Computed values

Within LC-ωPBE, CdBiS2Cl (C2/m) is found to have a theoretical largest eigenvalue gap in the neighborhood of the Fermi level of 7.256 eV and a theoretical occupied-unoccupied gap of 7.256 eV.
Within HSE06+D3(BJ), SbS2 (#12) is found to have a theoretical largest eigenvalue gap in the neighborhood of the Fermi level of 1.556 eV and a theoretical occupied-unoccupied gap of 1.556 eV.
Measurements on undoped SnHgCu2S4 (I-42m) find a band gap of 0.9 eV (powder, diffuse reflectance). Within DFT-HSE06, a bismuth-for-copper substitution in stannite SnHgCu2S4 (sublattice concentration 1/8) is found to have a theoretical largest eigenvalue gap in the neighborhood of the Fermi level of 0.526 eV and a theoretical occupied-unoccupied gap of 0.000 eV.
A tellurium-for-bismuth substitution in Ca4NBiSe (#63) (sublattice concentration 1/4) was studied in DFT-PBEsol, where its theoretical largest eigenvalue gap in the neighborhood of the Fermi level equals 0.822 eV and its theoretical occupied-unoccupied gap equals 0.000 eV.
A neutral missing nitrogen atom (next to 4 Al and 2 Sc) in Al2InSc3N6 (#10) (calculated in a cell of 24 atoms) was studied in DFT-r2SCAN, where its theoretical largest eigenvalue gap in the neighborhood of the Fermi level equals 0.380 eV and its theoretical occupied-unoccupied gap equals 0.000 eV.
As measured, undoped InSe (P-6m2) has a band gap of 1.31 eV (4 K, near-band-edge photoluminescence peak). Within r2SCAN+rVV10, a gold-for-indium substitution (site 2 of 2) in ε-indium monoselenide (sublattice concentration 1/16) is found to have a theoretical largest eigenvalue gap in the neighborhood of the Fermi level of 0.320 eV and a theoretical occupied-unoccupied gap of 0.024 eV.
Within DFT-HSE06, a rhodium-for-cobalt substitution in CoLiC4O4 (#215) (sublattice concentration 1/4) is found to have a theoretical largest eigenvalue gap in the neighborhood of the Fermi level of 5.010 eV and a theoretical occupied-unoccupied gap of 5.010 eV.
Within DFT-r2SCAN, a selenium-for-bromine substitution in RbBrF2 (#194) (sublattice concentration 1/8) is found to have a theoretical largest eigenvalue gap in the neighborhood of the Fermi level of 1.834 eV and a theoretical occupied-unoccupied gap of 0.000 eV.
Within DFT-HSE06, a neutral phosphorus interstitial in GaIn5P5As (#25) (calculated in a cell of 24 atoms) is found to have a theoretical largest eigenvalue gap in the neighborhood of the Fermi level of 0.948 eV and a theoretical occupied-unoccupied gap of 0.000 eV.
A neutral silver-on-bismuth antisite defect in ZrBi3Ag3S8 (#166) (calculated in a cell of 30 atoms) was studied in HSE12, where its theoretical largest eigenvalue gap in the neighborhood of the Fermi level equals 1.115 eV and its theoretical occupied-unoccupied gap equals 0.262 eV.
VBa3O5 (#140) was studied in PBE0, where its theoretical largest eigenvalue gap in the neighborhood of the Fermi level equals 3.083 eV, its theoretical occupied-unoccupied gap equals 3.083 eV and its largest on-site spin moment equals 0.906 μ_B.
Within DFT-HSE06, HgLiCsSe2 (#119) is found to have a theoretical largest eigenvalue gap in the neighborhood of the Fermi level of 1.764 eV and a theoretical occupied-unoccupied gap of 1.764 eV.
H3SBr (R3m) was studied in SCAN+rVV10, where its theoretical largest eigenvalue gap in the neighborhood of the Fermi level equals 4.869 eV and its theoretical occupied-unoccupied gap equals 4.869 eV.
Within HSEsol, a lithium-for-copper substitution (site 1 of 2) in Cu3BaO4 (#65) (doped with 8.33% lithium) (remark: doubtful) is found to have a theoretical largest eigenvalue gap in the neighborhood of the Fermi level of 1.769 eV, a theoretical occupied-unoccupied gap of 0.000 eV, a total magnetization of the cell of 4 μ_B and a largest on-site spin moment of 0.625 μ_B.
Within DD-RSH-CAM+SOC, AuScBaSe3 (#63) is found to have a theoretical largest eigenvalue gap in the neighborhood of the Fermi level of 1.763 eV and a theoretical occupied-unoccupied gap of 1.763 eV.
A phosphorus-for-oxygen substitution (3-fold site) in MgCaAsO4F (#15) (doped with 6.25% phosphorus) was studied in DFT-PBEsol, where its theoretical largest eigenvalue gap in the neighborhood of the Fermi level equals 1.757 eV and its theoretical occupied-unoccupied gap equals 0.689 eV.
Within DSH, a bismuth-for-antimony substitution (7-fold site) in Ba5Sb4 (#14) (sublattice concentration 1/16) is found to have a theoretical largest eigenvalue gap in the neighborhood of the Fermi level of 0.922 eV and a theoretical occupied-unoccupied gap of 0.922 eV.
Within M05-2X, a scandium-for-lanthanum substitution in FeLa2LiO6 (#148) (sublattice concentration 1/8) (remark: not the ground state) is found to have a theoretical largest eigenvalue gap in the neighborhood of the Fermi level of 4.174 eV, a theoretical occupied-unoccupied gap of 4.174 eV, a total magnetization of the cell of 12 μ_B and a largest on-site spin moment of 3.307 μ_B.
When undoped CdCu2SiS4 (orthorhombic, Pmn21) is measured, the band gap is 2.45 eV. Within DFT-HSE06, a tellurium-for-silicon substitution in CdCu2SiS4 (#31) (sublattice concentration 1/4) is found to have a theoretical largest eigenvalue gap in the neighborhood of the Fermi level of 1.373 eV and a theoretical occupied-unoccupied gap of 1.373 eV.
Within r2SCAN+rVV10, a neutral missing iodine atom (site 4 of 6) in AlInI4 (#11) (calculated in a cell of 24 atoms) is found to have a theoretical largest eigenvalue gap in the neighborhood of the Fermi level of 1.428 eV and a theoretical occupied-unoccupied gap of 1.428 eV.
A neutral missing selenium atom (site 2 of 4) in Zn3HgSe4 (#156) (calculated in a cell of 32 atoms) was studied in DFT-HSE06, where its theoretical largest eigenvalue gap in the neighborhood of the Fermi level equals 1.419 eV and its theoretical occupied-unoccupied gap equals 1.419 eV.
Measurements on KIO3 (P1) find an optical gap of 4.02 eV (single crystal, 298 K, optical absorption edge). potassium iodate (#146) was studied in HISS, where its theoretical largest eigenvalue gap in the neighborhood of the Fermi level equals 5.035 eV and its theoretical occupied-unoccupied gap equals 5.035 eV.
Al8As7Sb (#8) was studied in DFT-HSE06, where its theoretical largest eigenvalue gap in the neighborhood of the Fermi level equals 1.683 eV and its theoretical occupied-unoccupied gap equals 1.683 eV.
BiGdO4 (#15) was studied in DFT-HSE06, where its theoretical largest eigenvalue gap in the neighborhood of the Fermi level equals 2.858 eV, its theoretical occupied-unoccupied gap equals 2.357 eV and its largest on-site spin moment equals 6.939 μ_B.
As measured, undoped NbK7As4 (Pmn21) has a band gap of 1.8 eV. A strontium-for-potassium substitution (3-fold site) in NbK7As4 (#31) (sublattice concentration 1/14) was studied in r2SCAN+D3(BJ)-ATM, where its theoretical largest eigenvalue gap in the neighborhood of the Fermi level equals 0.830 eV and its theoretical occupied-unoccupied gap equals 0.409 eV.
Within WC, a chlorine-for-sulfur substitution in ZnBe3S2Se2 (#35) (sublattice concentration 1/8) is found to have a theoretical largest eigenvalue gap in the neighborhood of the Fermi level of 2.593 eV and a theoretical occupied-unoccupied gap of 0.000 eV.
Within DFT-PBEsol, a germanium-for-indium substitution (site 1 of 3) in GaIn3ScN5 (#44) (sublattice concentration 1/15) is found to have a theoretical largest eigenvalue gap in the neighborhood of the Fermi level of 0.354 eV and a theoretical occupied-unoccupied gap of 0.000 eV.
Within DFT-HSE06, Sn2PbMgTe4 (#10) is found to have a theoretical largest eigenvalue gap in the neighborhood of the Fermi level of 0.360 eV and a theoretical occupied-unoccupied gap of 0.360 eV.
Within DFT-PBEsol, an aluminum-for-magnesium substitution (site 1 of 5) in Zn3Mg5O8 (#156) (sublattice concentration 1/15) is found to have a theoretical largest eigenvalue gap in the neighborhood of the Fermi level of 1.771 eV and a theoretical occupied-unoccupied gap of 0.000 eV.
Experimentally, undoped Ag5SbS4 (stephanite, Cmc21) has a band gap of 1.62 eV (powder, diffuse reflectance spectroscopy). A lead-for-antimony substitution in Ag5SbS4 (#36) (sublattice concentration 1/4) was studied in BEEF-vdW, where its theoretical largest eigenvalue gap in the neighborhood of the Fermi level equals 0.727 eV and its theoretical occupied-unoccupied gap equals 0.000 eV.
Within rVV10, Al substituting for Si in SiBiSe3 (R-3) (1 in 6) is found to have a theoretical largest eigenvalue gap in the neighborhood of the Fermi level of 0.297 eV and a theoretical occupied-unoccupied gap of 0.000 eV.
A neutral Hf vacancy (4-fold site) in a sheet of Hf2S3Te (36-atom cell) was studied in optB88-vdW, where its theoretical largest eigenvalue gap in the neighborhood of the Fermi level equals 0.438 eV and its theoretical occupied-unoccupied gap equals 0.438 eV.